Computed values

BeCd3S2Se2 (R3m) by PET-OMAD-S (machine-learned potential) (remark: without LO-TO splitting) => maximum zone-center phonon frequency (no LO-TO splitting) 583 1/cm
SrLa2TiO6 (R-3, #148) by DFT (r2SCAN) (remark: without LO-TO splitting) => maximum zone-center phonon frequency (no LO-TO splitting) 667 1/cm
ordered SnS0.5Se0.5 (I4_1/amd, #141) by DFT (r2SCAN) (remark: without LO-TO splitting) => maximum zone-center phonon frequency (no LO-TO splitting) 162 1/cm
BaSrAg2As2 (P-3m1) by DFT (r2SCAN) (remark: without LO-TO splitting) => maximum zone-center phonon frequency (no LO-TO splitting) 167 1/cm
BaCu2Se2 (P-3m1, #164), keeping the SrCu2Se2 lattice by DFT (PBEsol) (remark: without LO-TO splitting) => maximum zone-center phonon frequency (no LO-TO splitting) 214 1/cm
Rb2SeI4 (I4/mmm, #139), keeping the K2SeI4 lattice by optB88-vdW (remark: without LO-TO splitting) => maximum zone-center phonon frequency (no LO-TO splitting) 141 1/cm
PbTe (P6_3/mmc, #194), -1.2% (11-20) biaxial strain by MACE-MPA-0 (machine-learned potential) (remark: without LO-TO splitting) => maximum zone-center phonon frequency (no LO-TO splitting) 100 1/cm [experimental value: unstrained PbTe (Fm-3m): highest zone-centre phonon 31.69 cm⁻¹ (300 K, zone-centre TO phonon)]
α-cristobalite SiO2 (P4_12_12, #92) by DFT (r2SCAN) (remark: without LO-TO splitting) => maximum zone-center phonon frequency (no LO-TO splitting) 1203 1/cm [experimental value: highest zone-centre phonon 1196 cm⁻¹ (powder, infrared spectroscopy)]
Sn4CdS3Se2 (I4mm, #107), keeping the Pb4CdS3Se2 lattice by SevenNet-0 (machine-learned potential) (remark: without LO-TO splitting) => maximum zone-center phonon frequency (no LO-TO splitting) 237 1/cm
KLiHgF6 (P312, #149) by PET-MAD-S 1.6 (machine-learned potential) (remark: without LO-TO splitting) => maximum zone-center phonon frequency (no LO-TO splitting) 467 1/cm
Ti2TaBi (P4/mmm, #123) by DFT (PBEsol) (remark: without LO-TO splitting) => maximum zone-center phonon frequency (no LO-TO splitting) 241 1/cm
ordered In0.75Ga0.25Se0.75S0.25 (Cm, #8), uniaxially strained by +1% along [001] by SevenNet-0+D3(BJ) (machine-learned potential) (remark: without LO-TO splitting) => maximum zone-center phonon frequency (no LO-TO splitting) 266 1/cm
CsGaCdBr6 (P312, #149) by DFT (PBEsol) (remark: without LO-TO splitting) => maximum zone-center phonon frequency (no LO-TO splitting) 201 1/cm
scheelite LuVO4, +0.5% (110) biaxial strain by DFT (PBEsol) (remark: without LO-TO splitting) => maximum zone-center phonon frequency (no LO-TO splitting) 827 1/cm [experimental value: unstrained LuVO4 (I41/a): highest zone-centre phonon 830 cm⁻¹ (Raman)]
BiSe2 (Ibam, #72) by DFT (r2SCAN) (remark: without LO-TO splitting) => maximum zone-center phonon frequency (no LO-TO splitting) 158 1/cm
NbS (Pm-3m) by optB88-vdW (remark: without LO-TO splitting) => maximum zone-center phonon frequency (no LO-TO splitting) 376 1/cm
Ca3GaO (Pm-3m), -1.6% biaxial strain in the (001) plane by DFT (LDA) (remark: without LO-TO splitting) => maximum zone-center phonon frequency (no LO-TO splitting) 374 1/cm
half-Heusler TaFeSb, +1.6% (111) biaxial strain by DFT (PBEsol) (remark: without LO-TO splitting) => maximum zone-center phonon frequency (no LO-TO splitting) 280 1/cm
NbRu2Al (Fm-3m, #225), uniaxially strained by +1.6% along [001] by optB86b-vdW (remark: without LO-TO splitting) => maximum zone-center phonon frequency (no LO-TO splitting) 302 1/cm
LiSr2O6I (R-3) by DFT (LDA) (remark: without LO-TO splitting) => maximum zone-center phonon frequency (no LO-TO splitting) 697 1/cm
TiNb2V (F-43m) by hybrid DFT (HSE06) (remark: without LO-TO splitting) => maximum zone-center phonon frequency (no LO-TO splitting) 216 1/cm
SrO4Cl2 (Ccce) by HSE06+D3 (remark: without LO-TO splitting) => maximum zone-center phonon frequency (no LO-TO splitting) 889 1/cm
Cu2SiSe3 (Imm2, #44), under 0.5 GPa by DFT (PBEsol) (remark: without LO-TO splitting) => maximum zone-center phonon frequency (no LO-TO splitting) 417 1/cm
Sn5MgS4Te2 (P3m1), on the lattice of Cd5MgS4Te2 by DFT (PBEsol) (remark: without LO-TO splitting) => maximum zone-center phonon frequency (no LO-TO splitting) 345 1/cm
ordered Ga0.5Al0.5N (R-3m, #166), uniaxially strained by +1.6% along [11-20] by DFT (r2SCAN) (remark: without LO-TO splitting) => maximum zone-center phonon frequency (no LO-TO splitting) 709 1/cm
Ti6In2O (P-3m1, #164) by DFT (PBEsol) (remark: without LO-TO splitting) => maximum zone-center phonon frequency (no LO-TO splitting) 477 1/cm
Ta6Cr2FeCo3 (Immm, #71) by DFT (r2SCAN) (remark: without LO-TO splitting) => maximum zone-center phonon frequency (no LO-TO splitting) 285 1/cm
L12 Pd3Sn (Pm-3m, #221), +1.5% (111) biaxial strain by DFT (LDA) (remark: without LO-TO splitting) => maximum zone-center phonon frequency (no LO-TO splitting) 210 1/cm
AgInI4 (I-4, #82), under 3 GPa by PET-MAD-S 1.6 (machine-learned potential) (remark: without LO-TO splitting) => maximum zone-center phonon frequency (no LO-TO splitting) 190 1/cm
GaAl3Sb3As (Pmm2) by hybrid DFT (HSE06) (remark: without LO-TO splitting) => maximum zone-center phonon frequency (no LO-TO splitting) 350 1/cm
HfZr3O (Pm-3m, #221) by DFT (LDA) (remark: without LO-TO splitting) => maximum zone-center phonon frequency (no LO-TO splitting) 490 1/cm
Ca5VO6 (C2/m, #12), uniaxially strained by +1% along [010] by DFT (PBEsol) (remark: not the ground state; without LO-TO splitting) => maximum zone-center phonon frequency (no LO-TO splitting) 474 1/cm